Simulation summary

| formula | symmetry | case | method | volume [Å³ per atom] | experiment |
|---|---|---|---|---|---|
| rhombohedral RbCrSe₂ | R-3m, rhombohedral | - | r2SCAN | 24.9 | - |
| γ-Sr₂GeSe₄ | - | - | r2SCAN+rVV10 | 28.7 | volume = 28.70 Å³/atom (diffraction) |
| rhombohedral rubidium germanium trichloride | R3c, rhombohedral | - | r2SCAN | 31.2 | RbGeCl3 (P21/m): volume = 30.86 Å³/atom (diffraction) |
| monoclinic dysprosium orthoborate | C2/c, monoclinic | - | r2SCAN+rVV10 | 10.8 | - |
| rhombohedral calcium fluosilicate | R-3, rhombohedral | without spin polarization | r2SCAN | 13.5 | - |
| rhombohedral Mn₃Cl₂ | R-3m, rhombohedral | - | r2SCAN+rVV10 | 19.4 | - |
| CsBe3SeI5 | P21 | - | r2SCAN+rVV10 | 32.3 | - |
| rhombohedral Li₂MgS₂ | R3m, rhombohedral | - | r2SCANh | 18.8 | - |
| tetragonal Ra₂HfWO₆ | P4/mbm, tetragonal | - | r2SCAN+U | 14.6 | - |
| KNiO2 | C2/m | - | r2SCAN+U+rVV10 | 11.6 | - |
| orthorhombic InAlCl₄ | Pnma, orthorhombic | - | r2SCAN+rVV10 | 28.2 | volume = 29.78 Å³/atom (298 K, diffraction) |
| orthorhombic CaB₂C₆ | Amm2, orthorhombic | - | r2SCAN | 11.4 | - |
| Li5Ba2Sb3 | R3m | - | HSEsol | 26.1 | - |
| GeSi2O6 | I-42d | - | PBE | 15.7 | - |
| D022 VNi3 | I4/mmm | - | r2SCAN | 10.9 | volume = 11.14 Å³/atom (diffraction) |
| hexagonal Li₄TiS₄ | P6₃mc, hexagonal | - | r2SCAN+D4 | 18.4 | - |
| orthorhombic TiGa₄ | Cmcm, orthorhombic | - | r2SCAN | 15.8 | - |
| cubic LiScAl₂ | F-43m, cubic | - | PBE | 17.1 | - |
| orthorhombic Li₄MnO₃ | Imm2, orthorhombic | - | r2SCAN | 10.0 | - |
| tetragonal barium diiodide | P4₂/mnm, tetragonal | - | PBE | 57.6 | BaI2 (Pnma): volume = 42.18 Å³/atom (diffraction) |
| orthorhombic LiMn₃O₂(BO₃) | Ama2, orthorhombic | - | r2SCAN+U | 12.1 | - |
| CsFeO2 | I-42d | - | PBE+U | 19.1 | - |
| Rb2MoF6 | P-3m1 | - | r2SCAN+U | 16.6 | - |
| orthorhombic YbMgGa | Pnma, orthorhombic | - | r2SCAN | 23.1 | - |
| monoclinic MnFe₂P₆ | P2/m, monoclinic | - | PBE | 12.9 | - |
| MgAgAs-type DyPdSb | - | - | PBE | 23.9 | - |
| monoclinic Ca₃Mn₂Ag₂Bi₄ | C2, monoclinic | - | r2SCAN+rVV10 | 27.3 | - |
| hexagonal LiSnF₃ | P6₃mc, hexagonal | - | HSE06+D3 | 13.4 | - |
| hexagonal rhenium diboride | P6₃/mmc, hexagonal | - | r2SCAN | 9.1 | volume = 9.08 Å³/atom (diffraction) |
| Ba3Sc2O5Br2 | I4/mmm | - | HSE06+D3 | 18.3 | - |
| CuFeF4 | C2/m | - | r2SCAN | 11.8 | - |
| orthorhombic CaRuB₂ | Pnma, orthorhombic | - | r2SCAN | 12.4 | - |